{"formula": "Cu2AlGaO4", "sg": "P-3m1", "xc": "PBE0", "computed bandgap [eV]": 3.04, "experimental value": "CuAl0.5Ga0.5O2 (alloy, R-3m): band gap 2.84 eV (optical absorption)"}
{"formula": "BP", "sg": "F-43m", "case": "fixed BAs cell", "xc": "GW (G0W0 from PBE)", "computed bandgap [eV]": 2.18, "experimental value": "unstrained BP (zincblende, F-43m): band gap 2.1 eV (300 K)"}
{"formula": "CoPtMn2", "sg": "C2/m", "case": "pressurized to 7.5 GPa", "xc": "AM05", "computed bandgap [eV]": 0.00}
{"formula": "ordered MoS1.75Se0.25", "sg": "Cm", "case": "+1.6% (100) biaxial strain, out-of-plane dimension fixed", "xc": "GFN1-xTB (tight binding)", "remark": "doubtful: it relaxed to a cell whose proportions differ from the given one's by over 8%", "computed bandgap [eV]": 0.69}
{"formula": "VTaS5", "sg": "P21/m", "xc": "B3LYP", "computed bandgap [eV]": 1.82}
{"formula": "Ru2Sr3O5Br2", "sg": "I4/mmm", "case": "biaxially strained by -1.5% in the (001) plane", "xc": "DFT-PBE", "computed bandgap [eV]": 0.00}
{"formula": "HfAl2SrO6", "sg": "P4/mmm", "xc": "DFT (r2SCAN)", "computed bandgap [eV]": 2.60}
{"formula": "FeLiS2O8", "sg": "C2/m", "case": "pressurized to 6 GPa", "xc": "PBEsol0", "computed bandgap [eV]": 3.69}
{"formula": "ScIn5N6", "sg": "R3", "case": "fixed In5AlN6 cell", "xc": "DFT-PBEsol", "computed bandgap [eV]": 0.75}
{"formula": "Ga2InAu3C3", "sg": "P-62m", "case": "fixed Tl3InGa2C3 cell", "xc": "DFT-PBEsol", "computed bandgap [eV]": 0.00}
{"formula": "Sc4Y3N7", "sg": "R-3m", "case": "R-3m ordering, 43% unlike pairs", "xc": "HSEsol", "computed bandgap [eV]": 0.86}
{"formula": "SnSi2O6", "sg": "C222", "case": "fixed GeSi2O6 cell", "xc": "HSE06@PBE", "computed bandgap [eV]": 5.11}
{"formula": "wurtzite GaP", "sg": "P63mc", "xc": "PBE0@PBE", "computed bandgap [eV]": 2.86, "experimental value": "GaP (wurtzite, P63mc): band gap 2.13 eV (nanostructure, 4 K)"}
{"formula": "ordered CuIn0.5Al0.5O2", "sg": "Imm2", "case": "biaxially strained by -1% in the (100) plane", "xc": "DFT (LDA)", "computed bandgap [eV]": 1.03}
{"formula": "Ni2LaP2", "sg": "I4/mmm", "xc": "AM05", "computed bandgap [eV]": 0.00, "experimental value": "band gap 0 eV (a metal, no gap)"}
{"formula": "c-BN", "case": "-1.5% strain applied along the [111] axis", "xc": "GW (G0W0 from LDA)", "computed bandgap [eV]": 6.29, "experimental value": "unstrained BN (zincblende, F-43m): band gap 6.4 eV (300 K)"}